Computed values

Formula, Space group, Case, Functional, Remark, ΔH_f [eV per atom], lab value
LiAg2, P-3m1, -, optB88-vdW, -, -0.14, -
B1 scandium antimonide, -, -, DFT (LDA), -, -1.03, "formation enthalpy = -224 kJ/mol (298 K, direct synthesis calorimetry)"
2H-WTe2, P63/mmc, "sheet, 1 layer", PET-OMat-S (machine-learned potential), doubtful: it includes the strain energy of another functional's geometry, -0.08, -
manganese phosphide, Pnma, -, DFT (LDA), -, -0.76, formation enthalpy = -27 kcal/mol (298 K)
NbTaAsP, Pc, -, DFT-PBEsol, -, -0.85, -
AgRb2Sb, Cmcm, -, DFT-PBEsol, -, -0.36, -
Al2CuTi, Imm2, -, DFT-PBE, -, -0.19, -
rock salt strontium selenide, -, -, LAK, doubtful: it includes the strain energy of another functional's geometry, -2.30, formation enthalpy = -385.8 kJ/mol (298 K)